r2SCAN gives Zn₂Ni₂B [C2/m] a volume per atom of 10.7 Å^3/atom.
r2SCAN+rVV10 gives V₂LiCsCl₆ [P6̄m2] a volume per atom of 27.5 Å^3/atom.
PBE predicts that Ba2Bi2O5 [P21/c] has a volume per atom of 19.8 Å^3/atom.
r2SCAN+rVV10 predicts that KBOS [Ima2] has a volume per atom of 20.6 Å^3/atom.
r2SCAN predicts that ZnMn₄MgAs₄ [I4̄2m] has a volume per atom of 20.9 Å^3/atom.
vdW-DF2 predicts that H₃P₂OI₃ [P1] has a volume per atom of 26.3 Å^3/atom.
r2SCAN+rVV10 predicts that dirubidium tetrachlorochromate (Rb₂CrCl₄) [P2₁/c] has a volume per atom of 29.6 Å^3/atom. When Rb2CrCl4 (I4/mmm) is measured, the volume is 29.78 Å³/atom (diffraction).
r2SCAN+U predicts that tetragonal nickel rhodite has a volume per atom of 10.9 Å^3/atom.
r2SCAN gives Al₂Ga₂IrRe [F222] a volume per atom of 14.2 Å^3/atom.
r2SCAN predicts that KCu4Sb2 [R-3m] has a volume per atom of 20.6 Å^3/atom.
PBE predicts that Li2IrAl [F-43m] has a volume per atom of 13.4 Å^3/atom.
r2SCAN gives NbHfLuO₆ [P2₁] a volume per atom of 11.3 Å^3/atom.